crystal	symmetry	case	method	result	experimental value
h-BN	P63/mmc	+1.5% biaxial strain in the (0001) plane, other dimensions held	GW (G0W0@PBE)	theoretical energy gap 4.73 eV	unstrained BN (hexagonal, P63/mmc): band gap 6.4 eV (approximate)
LaAgCoGe2	I-4m2	-	PBEsol	net magnetization 0.26 Bohr magnetons per atom	-
Nb3AsP2	Cm, monoclinic	+2.25% equibiaxial strain in (001)	PET-OMAD-S (machine-learned potential)	E_strain 12.75 meV/atom; average in-plane normal stress (+ tensile, − compressive) 5.614 GPa	-
Zn4GeSiO8	I-4, tetragonal	-	r2SCAN	cell volume per atom 11.7 Å3/atom	-
Ga2AlSb3	Imm2, orthorhombic	-	PBE	theoretical energy gap 0.26 eV	-
SrPd2As2	I4/mmm, tetragonal	+3% equibiaxial strain in (001)	r2SCAN	cell volume per atom 20.5 Å3/atom	-
cubic cesium manganese trifluoride	Pm-3m, cubic	-	PBEsol	elastic Debye temperature θ_D 325.6 K	-
ZrSeTe	P3m1, trigonal	-	PBE+D3(BJ)	ρλ figure of merit for basal-plane transport 34.99 10⁻¹⁶ Ω m²; ρλ along the c-axis 187.8 10⁻¹⁶ Ω m²	-
Ru2GeSi	P21, monoclinic	under uniaxial strain of -0.8% in the [010] direction	PBE	E_strain 0.498 meV/atom; uniaxial stress σ (positive in tension) -1.298 GPa	-
LiC	Immm, orthorhombic	under uniaxial strain of -1.5% in the [001] direction	PBE+D3(BJ)	theoretical energy gap 3.25 eV	-
NaLiCu2Se2	P4mm, tetragonal	under uniaxial strain of +3% in the [001] direction	PBEsol	E_strain 0.958 meV/atom; uniaxial stress σ (positive in tension) 0.652 GPa	-
Ti	P6/mmm	+1% uniaxial strain along [11-20], other dimensions held	PET-OMAD-S (machine-learned potential)	lowest optical phonon frequency at Γ (imaginary shown as negative) 110.5 cm-1	-
Li4CaB2O6	Pnnm	+3% biaxial strain in the (100) plane	PBEsol+D3(BJ)	theoretical energy gap 4.37 eV	-
calcite-type indium orthoborate	-	-1.5% equibiaxial strain in (0001)	GW (G0W0@PBE)	theoretical energy gap 5.02 eV	unstrained InBO3 (R-3c): band gap 5.4 eV (powder)
BSbO4	P6422, hexagonal	-	PBEsol	cell volume per atom 14.6 Å3/atom	-
SnGe	P63mc, hexagonal	-	PBEsol	lowest optical phonon frequency at Γ (imaginary shown as negative) 36.03 cm-1	-